Calculated properties

Compound, Symmetry, Case, Method, Remark, Result, measured
rock-salt lithium chloride, -, under an applied pressure of 2 GPa, GW (G₀W₀@PBE), -, theoretical direct band gap 9.464 eV, "LiCl (NaCl structure, Fm-3m) at ambient pressure: band gap 9.4 eV"
LuTiN₂, P4/mmm, -, PET-OMAD-S (machine-learned potential), -, cell volume per atom 10.9 Å^3/atom, -
TiVSi₂, P4/mmm, -, DFT-PBE, -, density of states N(E) averaged over approximately EF ± 0.2 eV 0.750 states/eV per atom; Fermi velocity averaged over the Fermi surface 2.829 10⁵ m/s, -
zinc germanium nitride, R3̄m, (0001) in-plane biaxial strain of -1.2%, PET-MAD-S 1.6+D3(BJ) (machine-learned potential), without LO-TO splitting, ω_max(Γ) 699 cm⁻¹, "unstrained ZnGeN2 (Pna21): highest zone-centre phonon 785.9 cm⁻¹ (single crystal, polarized micro-Raman)"
fcc aluminum, -, (001) in-plane biaxial strain of +0.75%, DFT-r2SCAN, "doubtful: the k-mesh, or the interpolation on it, may be too coarse", cell volume per atom 16.1 Å^3/atom, unstrained Al (Fm-3m): volume 16.60 Å³/atom (diffraction)
rock-salt scandium arsenide, -, under an applied pressure of 2 GPa, MACE-MPA-0 (machine-learned potential), -, cell volume per atom 20.2 Å^3/atom, ScAs (Fm-3m) at ambient pressure: volume 20.39 Å³/atom (diffraction)
zinc selenide, Fm3̄m, -, DFT-HSE06, -, theoretical VBM–CBM gap 0.00 eV, "ZnSe (zincblende, F-43m): band gap 2.82 eV (0 K)"
half-Heusler HfPtGe, F-43m, -, DFT-PBEsol, -, cell volume per atom 19.0 Å^3/atom, -
YRh₃Al, Pm3̄m, -, MS2, -, formation energy from the elements -0.29 eV atom⁻¹, -
delta-Al₃Ni₂, -, under uniaxial strain of +1% in the [0001] direction, DFT-PBEsol, -, "density of states N(E) averaged over approximately EF ± 0.2 eV 0.261 states/eV per atom; Drude ħω_p (rms average over x, y and z) 5.379 eV; unscreened plasma energy in the basal plane 5.754 eV; Drude plasma frequency for light polarized along c 4.536 eV; direction-averaged ρλ 13.37 10⁻¹⁶ Ω m²; ρλ perpendicular to the c-axis 11.77 10⁻¹⁶ Ω m²", -
ε-hafnium dihydride, I4/mmm, (001) in-plane biaxial strain of +0.8%, RPBE, -, density of states N(E) averaged over approximately EF ± 0.2 eV 0.177 states/eV per atom; Fermi velocity averaged over the Fermi surface 4.850 10⁵ m/s; E_strained − E_unstrained 0.368 meV atom⁻¹; ⟨σ∥⟩ (tension positive) 1.366 GPa, -
rhombohedral antimony, -, (0001) in-plane biaxial strain of -1%, DFT-PBEsol, -, lowest zone-center optical phonon frequency (negative if imaginary) 98.69 cm⁻¹, -